At the PBEsol+DMFT level, Mn1 Pd6 Ta1 (No. 187) shows a largest lasting moment of a d shell in the paramagnet of 4.090 μB and a largest instantaneous moment of a d shell of 4.165 μB.

When unstrained CuScS2 (P3m1) is measured, the band gap is 2.05 eV (powder, diffuse reflection spectroscopy). At the r2SCANh level, CuScS2 (P-4m2) (on the lattice of CuInS2) shows a computed band gap of 2.2 eV.

According to PBEsol, Fe4 Ge4 Hf2 Zr1 (No. 71) has a density of states within about 0.4 eV of the Fermi level of 0.859 states/eV per atom, a spin polarisation near the Fermi level of -33.97 % and a largest spin moment on one atom of 1.387 μB.

At the HSE06+D3 level, CO2 (Pa-3) (at 1 GPa) shows a computed band gap of 8.7 eV.